WCu3Al4 (Cmmm) / HSE12s+SOC / DOS near E_F (about ±0.2 eV) 0.262 states/eV per atom
Au (R-3m) / WC / DOS near E_F (about ±0.2 eV) 0.295 states/eV per atom
CeScSi (I4/mmm), -3% biaxial (001) strain at constant perpendicular cell length / r2SCAN+SOC / DOS near E_F (about ±0.2 eV) 1.572 states/eV per atom / maximum site-projected spin moment 1.003 μB / magnitude of the largest atomic orbital magnetic moment 0.178 μB [observed: unstrained CeScSi (P-1): ordered moment = 1.51 μB (for Ce, 1.5 K, neutron powder diffraction)]
VP (P-6m2) / DFT (PBEsol) / DOS near E_F (about ±0.2 eV) 0.309 states/eV per atom / mean Fermi velocity ⟨v_F⟩ 2.918 10⁵ m/s / direction-averaged Drude plasma frequency 2.432 eV / Drude ħω_p (ab-plane component) 1.929 eV / c-axis unscreened plasma energy 3.210 eV / ρ_0λ averaged over transport directions 28.76 10⁻¹⁶ Ω m²
GaIn3As4 (P-3m1), +4.5% shear, axes [1-100] and [0001] / r2SCAN+D3(BJ) (remark: doubtful) / DOS near E_F (about ±0.2 eV) 0.360 states/eV per atom
Cd7Sn (Fm-3m) / rVV10 / DOS near E_F (about ±0.2 eV) 0.368 states/eV per atom
C15 NbCr2 (Fd-3m), [001] axis strained uniaxially by +0.8% / MS-B86bl / DOS near E_F (about ±0.2 eV) 1.067 states/eV per atom / energy relative to the unstrained structure 0.224 meV per atom / tension-positive uniaxial stress 0.772 GPa
Pb2GeSi7 (R3m) / SCAN+rVV10 / DOS near E_F (about ±0.2 eV) 0.090 states/eV per atom